Simulation summary

A 2D sheet of monoclinic AgP2VSe6 in C2 (2 layers) was studied in PBE, where its maximum local spin moment equals 2.065 μ_B. W substituting for Ta (site 1 of 2) in monoclinic lanthanum yttrium tantalum oxide (LaYTa2O8) in P2 (1 in 4) was studied in PBE (remark: doubtful), where its maximum local spin moment equals 0.335 μ_B. O substituting for N (site 3 of 5) in orthorhombic tungsten chromium nitride (W4CrN5) in Amm2 (20% O) was studied in r2SCAN (remark: doubtful: differences from other cells or methods may come from unequal k-meshes, smearings or other settings), where its maximum local spin moment equals 2.845 μ_B. N substituting for O (6-fold site) in K2O in P-3 (1 in 9) was studied in PBE (remark: doubtful), where its maximum local spin moment equals 0.538 μ_B. Within r²SCAN+D3(BJ), a neutral missing Al atom in beta-aluminum hydride (64-atom cell) is found to have a maximum local spin moment of 0.057 μ_B. Within PBEsol, orthorhombic iron oxyfluoride in Pmn21 is found to have a maximum local spin moment of 3.283 μ_B. When FeOF (P42/mnm) is measured, the ordered moment is 4.8 μB (for Fe, 4.2 K). A neutral missing W atom (next to 6 S) in trigonal W2S3Se in P3m1 (under +1% of biaxial strain in the (0001) plane, 24-atom cell) was studied in HSE06, where its maximum local spin moment equals 0.000 μ_B. A 2D sheet of SnCr2SiSe6 was studied in r²SCAN+rVV10, where its maximum local spin moment equals 2.970 μ_B. hexagonal molybdenum vanadium telluride (MoVTe4) in P-6m2 was studied in HSE06, where its maximum local spin moment equals 1.441 μ_B. Within PBEsol, a neutral missing Si atom in tetragonal SnSi4C5 in I-4 (30-atom cell) (remark: doubtful) is found to have a maximum local spin moment of 0.201 μ_B. A 2D sheet of tetragonal Fe2SeTe in P4mm (1 layer) was studied in LDA, where its maximum local spin moment equals 2.142 μ_B. A sheet of CdCl2-type CoCl2 in R-3m (1 layer) was studied in rev-vdW-DF2, where its maximum local spin moment equals 2.482 μ_B. orthorhombic HfNbTiGeO8 in P222 was studied in r2SCAN, where its maximum local spin moment equals 0.626 μ_B. orthorhombic tungsten titanium oxide (WTi3O8) in Cmmm was studied in PBE+U, where its maximum local spin moment equals 0.627 μ_B. 2H-barium manganite in P63/mmc was studied in PBE (remark: not the ground state), where its maximum local spin moment equals 2.451 μ_B. Experiment gives it an ordered moment of 1.31 μB (for Mn, 1.7 K, neutron powder diffraction). A (001) slab of tetragonal vanadium(II) fluoride in P42/mnm (8.2 Å film) was studied in HSE06, where its maximum local spin moment equals 2.730 μ_B. Within PBEsol, the (11-20) surface of NaCrSe2 in R-3m (3.7 Å film) is found to have a maximum local spin moment of 2.766 μ_B. A neutral missing Cd atom (site 1 of 2) in trigonal cadmium zinc selenide (CdZn2Se3) in P3m1 (48-atom cell) was studied in vdW-DF-cx, where its maximum local spin moment equals 0.006 μ_B. Within rev-vdW-DF2, monoclinic cobalt nickel bromide (CoNiBr4) in C2/m is found to have a maximum local spin moment of 2.377 μ_B. Within PBE, a neutral missing Si atom in beta-silicon nitride (28-atom cell) (remark: doubtful) is found to have a maximum local spin moment of 0.647 μ_B. rhombohedral manganese selenide in R-3m was studied in PBEsol+U, where its maximum local spin moment equals 4.535 μ_B. rhombohedral titanium aluminum gallium oxide (Ti2AlGaO6) in R3 was studied in HSE06, where its maximum local spin moment equals 0.708 μ_B. CrFeO3 in R32 was studied in PW91+U, where its maximum local spin moment equals 4.271 μ_B. Within LDA+U, a (0001) slab of hexagonal gadolinium oxide (5.8 Å film) is found to have a maximum local spin moment of 6.861 μ_B. Within r2SCAN, filled skutterudite LaFe4Sb12 is found to have a maximum local spin moment of 0.550 μ_B. Zr substituting for Bi in Li2NbBiO6 in R3 (1 in 4) was studied in PBE+U, where its maximum local spin moment equals 0.146 μ_B. rhombohedral Fe2Co4InAl intermetallic in R-3m was studied in r2SCAN, where its maximum local spin moment equals 2.951 μ_B. Within PBE, a neutral missing Ge atom (site 1 of 2) in tetragonal HfZrGe2O8 in I-4 (24-atom cell) (remark: doubtful) is found to have a maximum local spin moment of 0.660 μ_B. A sheet of CdNiCl4 in C2/m (1 layer) was studied in PBE+U, where its maximum local spin moment equals 1.709 μ_B. Within PBE+U, rhombohedral SbFeO3 in R3c is found to have a maximum local spin moment of 3.822 μ_B. A (001) slab of trirutile cobalt tantalate (4.5 Å film) was studied in r2SCAN, where its maximum local spin moment equals 2.687 μ_B. Within r²SCAN+D3(BJ), a 2D sheet of tolbachite (copper(II) chloride) (1 layer) is found to have a maximum local spin moment of 0.552 μ_B.